Calculated properties

Crystal & Symmetry & Case & Theory & Remark & Result & measured \\
\hline
orthorhombic ordered Rb$_{0.25}$K$_{0.75}$BrF & Amm2 & - & r2SCAN meta-GGA & - & electron effective mass 1.22 m₀ & - \\
tetragonal FePt$_2$Ni & P4/mmm & - & HSE03 & - & DOS near E$_F$ (about ±0.2 eV) 0.315 states/eV per atom; spin polarization P close to the Fermi level -45.41 %; largest local magnetic moment (spin contribution) 3.741 μB & - \\
rhombohedral ordered In$_{0.125}$Ga$_{0.375}$Al$_{0.5}$P & R3m & - & BLYP & doubtful: it includes the strain energy of another functional's geometry & ΔE$_f$ -0.6 eV per atom & - \\
orthorhombic SnSi$_5$ & Imm2 & - & GGA-PBEsol & - & aggregate shear-wave velocity V$_S$ 4.001 km/s; Debye temperature from elastic wave velocities 471.1 K & - \\
BaCaCu4Si4N2 & Cmmm & - & OFR2 & - & DOS near E$_F$ (about ±0.4 eV) 0.297 states/eV per atom & - \\
triclinic RbVOBrCl$_3$ & P1 & - & GGA-PBEsol & doubtful & electron effective mass 3.00 m₀ & - \\
tetragonal MoPtAl$_2$ & P4/mmm & - & HSE06 hybrid DFT & doubtful: it includes the strain energy of another functional's geometry & ΔE$_f$ -0.6 eV per atom & - \\
orthorhombic LuSc$_3$S$_3$O$_4$ & Amm2 & - & r2SCAN meta-GGA & doubtful: two programs disagree under PBEsol & electron effective mass 0.43 m₀ & - \\
orthorhombic Au$_2$ZnSiS$_4$ & Pmn2$_1$ & biaxial ε$_∥$ = -1.2%, (001) plane & r2SCAN meta-GGA & - & minimum optical phonon frequency ω$_{min}$ at the Γ point (imaginary modes negative) -28.90 cm^-1 & - \\
tetragonal VSn$_3$ & I4/mmm & - & HISS & - & minimum optical phonon frequency ω$_{min}$ at the Γ point (imaginary modes negative) -144.6 cm^-1 & - \\
tetragonal FeAu$_2$Sb & I4/mmm & - & HSE12s & not the ground state & computed energy band gap 0.0 eV & - \\
monoclinic gadolinium orthotantalate & P2/c & biaxial ε$_∥$ = -2%, (001) plane & HSE06 hybrid DFT & - & V/N 12 Å3/atom & unstrained GdTaO4 (P2/c): volume 12.61 Å³/atom (diffraction) \\
Ta3Fe & P4/mmm & - & revTPSS & - & net magnetic moment μ 0.1 μ_B/atom & - \\
monoclinic Nb$_2$Ta & C2/m & uniaxial [100] strain of +1% & DFT-LDA & - & V/N 17 Å3/atom & - \\
orthorhombic CdCoCu$_4$O$_6$ & Pmm2 & - & GGA-PBEsol & not the ground state & V/N 11 Å3/atom & - \\
orthorhombic Cu$_3$Ni$_3$Sn$_2$ & Fmmm & biaxial ε$_∥$ = +3%, (100) plane & r2SCAN meta-GGA & - & a-axis length 6.987 Å; unit-cell parameter b 7.718 Å; c lattice constant 7.940 Å; density 9.373 g cm⁻³; average distance from each atom to its closest neighbor 2.603 Å; distance from copper to the closest atom in its first coordination shell 2.603 Å & - \\